Calculated properties

1. MoSSe [No. 164], two-dimensional crystal, 4-layer-thick film: LDA (VWN) computed bandgap energy 0.6 eV; vs observed: MoSSe (P3m1): band gap = 1.96 eV (film, 1 layer, 13 K, scanning tunnelling spectroscopy)
2. TiGeSi2N4O2 [No. 1]: DFT (r2SCAN) computed bandgap energy 3.0 eV
3. Ga2TeSe [R3m], sheet, 2 layers: HSE06@PBE computed bandgap energy 1.6 eV; vs observed: GaTe0.5Se0.5 (alloy, monoclinic, C2/m): band gap = 1.8 eV (nanostructure, photoluminescence)
4. AlN, (10-10) film, about 14 Å thick: PBE0@PBE computed bandgap energy 4.7 eV
5. SrPbHfTiO6 [No. 82]: HSEsol computed bandgap energy 3.8 eV
6. MnAu2 [No. 139], (001) face, 4.3 Å slab: DFT (PBE) computed bandgap energy 0.0 eV
7. cubic Mo4GaS8, (001) face, 9.7 Å slab: DFT (PBEsol) computed bandgap energy 0.0 eV
8. ordered GaP0.4Sb0.6 [No. 44]: DFT (r2SCAN) computed bandgap energy 0.5 eV; vs observed: GaP0.4Sb0.6 (alloy, zinc blende, F-43m): band gap = 1.04 eV (film, 300 K, spectroscopic ellipsometry)
9. InGaAl2N4 [P3m1], (11-20) surface, 6.5 Å film: DFT (PBEsol) computed bandgap energy 1.4 eV
10. Ta3Br6Cl2, two-dimensional crystal: DFT (PBEsol) computed bandgap energy 0.0 eV
11. L10 NiCu [No. 123]: DFT (r2SCAN) computed bandgap energy 0.0 eV
12. La2YSe3 [No. 71]: WC computed bandgap energy 0.0 eV
13. LiNbO3 [C2/c]: HSEsol computed bandgap energy 5.1 eV; vs observed: LiNbO3 (R3c): band gap = 4.19 eV (ultraviolet reflectivity)
14. CoCl2 [No. 164], two-dimensional crystal, 2-layer-thick film: TPSS computed bandgap energy 1.0 eV; vs observed: CoCl2 (R-3m): band gap = 3.9 eV (film, 1 layer, scanning tunnelling spectroscopy at low temperature)
15. rock-salt SrS [Fm-3m]: HSE06@PBE computed bandgap energy 3.6 eV; vs observed: band gap = 4.1 eV (298 K)
16. GeSiO4 [P21/c]: DFT (r2SCAN) computed bandgap energy 3.4 eV